Simulation summary

When YGaAlN3 (P2_1) is calculated with revPBE (remark: doubtful: it includes the strain energy of another functional's geometry), the energy relative to the Cc order is -0.172 meV/atom.
We ran Tersoff (force field) on orthorhombic tridymite (SiO2) (C222_1) (uniaxial [010] strain of +3%) and found that its volume is 15.7 Å³/atom. Experimentally, unstrained SiO2 (C2221) has a volume of 15.08 Å³/atom (diffraction).
When PbAsO3 (Fm-3m) (under 2 GPa) is calculated with HSE06@PBE, the calculated band gap is 1.18 eV.
When ordered Si0.5Sn0.5 (P6_3mc) is calculated with DFT (LDA), the volume is 26.2 Å³/atom.
When CaAl2Si2 (P-3m1) is calculated with PBEsol+D3, the density of states within about 0.2 eV of the Fermi level is 0.146 states/eV per atom.
We ran DFT (LDA) on ordered GaP0.75As0.25 (Pmm2) and found that its hole mass (harmonic mean over directions) is 0.180 m_e.
We ran DFT-PBE on ordered Cd0.125Zn0.875S (P3m1) (+3.6% shear, axes [0001] and [1-100]) and found that its energy relative to the unstrained cell is 2.145 meV/atom and its shear stress is 0.911 GPa.
When TaSi4C3Ge2 (R3m) is calculated with rev-vdW-DF2, the energy of formation is 0.10 eV/atom.